Computed values

1. AlO3V [R3c]: r2SCAN+U largest atomic magnetic moment 1.56 μB, magnetisation μ0M 0.50 T, energetic preference for ferromagnetism over the lowest-lying alternative ordering 8 meV per magnetic atom
2. CuSeO3 [Pnma]: r2SCAN+U largest atomic magnetic moment 0.70 μB, magnetisation μ0M 0.00 T, energetic preference for ferromagnetism over the lowest-lying alternative ordering -15 meV per magnetic atom [expt.: CuSeO3 (monoclinic, P21/c): ordered moment 0.73 μB (for Cu, 1.5 K, neutron diffraction)]
3. NaUF4 [P3]: r2SCAN+U (remark: the magnetic order is undecided) largest atomic magnetic moment 2.55 μB, magnetisation μ0M 0.14 T, energetic preference for ferromagnetism over the lowest-lying alternative ordering -4 meV per magnetic atom
4. GeNi7O12 [R3]: r2SCAN+U largest atomic magnetic moment 1.62 μB, magnetisation μ0M 0.51 T, energetic preference for ferromagnetism over the lowest-lying alternative ordering 1 meV per magnetic atom